Calculated properties

Calculations on TiCu$_2$Ga (Fm-3m, No. 225) with PET-OMAD-S (machine-learned potential) yield a formation energy from the elements of -0.27 eV atom⁻¹.
With PET-OMAD-S (machine-learned potential), we obtain for PdHg$_2$ (P4/mmm, No. 123) an elastic constant C$_{44}$ of 32.68 GPa, a polycrystalline Poisson's ratio ν (Hill average) of 0.357, a polycrystalline longitudinal sound velocity of 3.009 km s⁻¹, a S-wave velocity of the polycrystalline material of 1.418 km s⁻¹ and a Debye temperature Θ$_D$ from the average sound velocity of 170.7 K.
With PBEsol, we obtain for RuTi$_2$C$_2$N (P-3m1, No. 164) (on the lattice of HfTi2C2N) an electronic density of states near the Fermi level (within about 0.2 eV) of 0.774 states/eV per atom, an isotropically averaged Drude plasma energy of 3.336 eV, a Drude plasma frequency for light polarized in the basal plane of 2.635 eV, a ħω_p,c of 4.415 eV, a mean ρ$_0$ × λ over crystal directions of 11.80 10⁻¹⁶ Ω m² and an in-plane ρλ product of 18.80 10⁻¹⁶ Ω m².
With GFN1-xTB (tight binding), we obtain for rock-salt PbSe (Fm-3m) (-2.4% biaxial strain in the (001) plane, other dimensions held) (remark: without LO-TO splitting) a maximum zone-center phonon frequency (no LO-TO splitting) of 47 cm⁻¹. When unstrained PbSe (Fm-3m) is measured, the zone-centre TO phonon is 44 cm⁻¹ (300 K).
With PBEsol, we obtain for Ta$_2$Be (I4/mcm, No. 140) an electronic density of states near the Fermi level (within about 0.2 eV) of 0.683 states/eV per atom, a modulus of rigidity (Hill average) of 114.7 GPa, a Hill Young's modulus E$_H$ of 288.0 GPa, an elastic constant C$_{11}$ of 329.7 GPa, an elastic constant C$_{12}$ of 127.3 GPa and an elastic constant C$_{13}$ of 146.7 GPa.
With PW91, we obtain for HfTaCN (P3m1, No. 156) a formation energy from the elements of -1.08 eV atom⁻¹.
Calculations on tetragonal CsO2 (I4/mmm) with MACE-MPA-0 (machine-learned potential) yield a volume per atom of 24.4 A^3/atom. Measurements on it find a volume of 24.55 Å³/atom (diffraction).
Calculations on ScInN$_2$ (P4/mmm, No. 123) (at 6 GPa) with LDA yield a volume per atom of 11.2 A^3/atom.